trigonal Sc<sub>2</sub>GaN<sub>3</sub> [P-3m1] by DFT (PBEsol) (remark: without LO-TO splitting) → top optical phonon 647 cm⁻¹
Cd2InVO6 [C2/m] by DFT (PBEsol) → bulk modulus 179 GPa
SnGe2S3 [P-3m1] by SevenNet-l3i5 (machine-learned potential) → shear modulus (Hill average) 28.98 GPa, Young's modulus (Hill average) 74.66 GPa, elastic constant C11 95.69 GPa, elastic constant C12 35.48 GPa, elastic constant C13 46.94 GPa, elastic constant C33 78.97 GPa
SnSi7C8 [Pm], +1.5% biaxial strain in the (001) plane, other dimensions held by GFN1-xTB (tight binding) → mean electron mass 0.60 electron masses
orthorhombic Ba<sub>3</sub>Ti<sub>2</sub>SnO<sub>9</sub> [Pmm2] by DFT (PBEsol) → lattice constant a 4.021 Å, lattice constant b 12.01 Å, lattice constant c 4.086 Å, density 6.484 g/cm³, mean distance to the nearest neighbour 2.113 Å
monoclinic ordered In$_{0.25}$Ga$_{0.25}$Al$_{0.5}$N [Pm], +0.75% (010) biaxial strain by DFT (PBEsol) → lattice constant a 5.292 Å, lattice constant b 3.203 Å, lattice constant c 5.658 Å, density 5.099 g/cm³, mean distance to the nearest neighbour 1.933 Å, shortest distance from N to its first shell of neighbours 1.872 Å
rhombohedral Li<sub>2</sub>TaNbS<sub>6</sub> [R3] by DFT (r2SCAN) → hole mass (harmonic mean over directions) 0.719 m_e
antifluorite Mg<sub>2</sub>Sn, at a pressure of 6 GPa by revTPSS → volume 23.2 Å³ per atom [observed: Mg2Sn (Fm-3m) at ambient pressure: volume 25.80 Å³/atom (diffraction)]